First-principles data

When Ca4Zr3PbO12 (Im-3m, #229) is calculated with HSE, the ΔH_f is -2.85 eV atom⁻¹.

We ran HSE on scheelite-type lanthanum arsenate and found that its ΔH_f is -2.49 eV atom⁻¹. As measured, LaAsO4 (P21/c) has a formation enthalpy of -1556.9 kJ/mol (298 K).

When TaTi2SiC4 (P3m1, #156) (-2.4% uniaxial strain along [0001]) is calculated with MACE-MPA-0 (machine-learned potential) (remark: without LO-TO splitting), the top zone-centre optical mode is 597 cm^-1.

When ordered GaP0.5As0.25Sb0.25 (P3m1, #156) (+2% uniaxial strain along [1-100]) is calculated with r²SCAN, the unit-cell parameter a is 4.053 Å, the lattice constant c is 13.19 Å, the crystallographic density D_x is 4.819 g/cc, the mean nearest-neighbour distance is 2.418 Å, the longest P–neighbour distance in the first coordination sphere is 2.453 Å and the mean strain normal to the load axis is -0.444 %.

We ran HSE on RhAs (P63/mmc) and found that its lowest zone-centre optic mode frequency (negative when imaginary) is 76.54 cm^-1.

When Pt (R-3m) is calculated with GGA-PBEsol, the average volume per atom is 15.1 Å³ per atom. Experimentally, Pt (Fm-3m) has a volume of 15.08 Å³/atom (diffraction).

We ran TM on InAl2PAs2 (I-4m2, #119) and found that its theoretical lowest direct band-gap energy E_dir is 1.438 eV.

We ran PBEsol0 on GaAlAsSb (R3m) and found that its average volume per atom is 25.3 Å³ per atom.

When LaPtP (I41md, #109) is calculated with PET-MAD-S 1.6 (machine-learned potential), the Hill-averaged shear modulus G_H is 39.21 GPa, the E_VRH is 103.8 GPa, the C11 is 145.9 GPa, the C12 is 67.04 GPa, the C13 is 72.95 GPa and the C33 is 164.9 GPa.

We ran r²SCAN on ordered BaRhSi1.5Ge1.5 (C2, #5) (-1.5% uniaxial strain along [001]) and found that its lowest zone-centre optic mode frequency (negative when imaginary) is 79.36 cm^-1.

When In3As2Sb (I-4m2, #119) is calculated with GGA-PBEsol, the theoretical VBM–CBM gap is 0.00 eV.

We ran GGA-PBEsol on LaScS2 (P4/mmm, #123) and found that its ΔH_f is -1.96 eV atom⁻¹.

When ordered ZnS0.4Se0.2Te0.4 (R3m, #160) is calculated with MACE-MPA-0+D3(BJ) (machine-learned potential), the lowest zone-centre optic mode frequency (negative when imaginary) is 26.49 cm^-1.

We ran GGA-PBEsol on RbTlAu2I4 (I222) and found that its ΔH_f is -0.67 eV atom⁻¹.

We ran LDA (VWN) on molybdenum triboride (R-3m, #166) (+0.8% biaxial strain in the (0001) plane) and found that its near-Fermi-level density of states (DOS, window half-width ≈ 0.2 eV) is 0.118 states/eV per atom.

We ran PET-OMAD-S (machine-learned potential) on Hf3N2O3 (Cmcm, #63) and found that its average volume per atom is 13.7 Å³ per atom.